* Ba2HgS5 in Pnma: rVV10 lattice constant a 12.300 Å, lattice constant b 8.676 Å, lattice constant c 8.400 Å; vs experiment: a = 12.19, b = 8.677, c = 8.371 Å (293 K, diffraction, on the paper's own axes)
* tetragonal barium molybdate(VI): r²SCANh (remark: without LO-TO splitting) highest zone-center phonon 928 cm⁻¹; vs experiment: highest zone-centre phonon = 892 cm⁻¹ (spontaneous Raman)
* tetragonal spinel zinc manganese oxide: optB86b-vdW (remark: without LO-TO splitting) highest zone-center phonon 648 cm⁻¹; vs experiment: highest zone-centre phonon = 679 cm⁻¹ (tetragonal spinel, ceramic, 300 K, micro-Raman scattering)
* CaMn$_2$O$_4$ marokite: r²SCAN+U spin moment of Mn 3.29 μB; vs experiment: ordered moment = 3.6 μB (orthorhombic, for Mn, 4.2 K)
* Tl3TaS4 in I-43m, on the r2SCAN+rVV10 structure: HSE06 calculated band gap 3.23 eV; vs experiment: optical gap = 2.6 eV (optical transmittance edge)
* 2H-tungsten(IV) selenide in P6$_3$/mmc, no. 194: vdW-DF2 calculated band gap 0.99 eV; vs experiment: band gap = 1.2 eV (2H, bulk, indirect)
* orthorhombic Sb2Se3 in Pnma: PBE volume 30.0 Å³ per atom; vs experiment: volume = 26.92 Å³/atom (diffraction)
* tetragonal EuIrGe$_3$ in I4mm, no. 107: B3LYP volume 20.9 Å³ per atom
* full-Heusler Ru$_2$TiSi: r²SCAN0 lattice constant a 5.917 Å; vs experiment: a = 5.96 Å (L2_1, powder, XRD Rietveld refinement)
* alpha-TiPt: BEEF-vdW, with its ensemble's spread formation energy -0.88 eV per atom
* c-boron monophosphide: HSEsol TO phonon at Γ 850 cm⁻¹; vs experiment: zone-centre TO phonon = 24.6 THz
* marcasite chromium diantimonide: BEEF-vdW volume 23.9 Å³ per atom; vs experiment: volume = 22.59 Å³/atom (diffraction)